NaClO4 (Cmcm): theory against experiment

Volume: measured: 13.58 Å³/atom (diffraction) | calculated: DFT (PBE) 15.39 Å³/atom
Formation energy: measured: -382.8 kJ/mol, or -0.6612 eV/atom (formation enthalpy, 298 K); -383.3 kJ/mol, or -0.6621 eV/atom (formation enthalpy, 298 K) | calculated: DFT (PBE) -0.557 eV/atom
Density: measured: 2.499 g/cm³; 2.5 g/cm³ (orthorhombic, single crystal); 2.53 g/cm³ (anhydrous); 2.52 g/cm³ (298 K) | calculated: DFT (PBE) 2.2 g/cm³
Cohesive energy: measured: 2.818 eV per atom | calculated: DFT (PBE) 3.06 eV/atom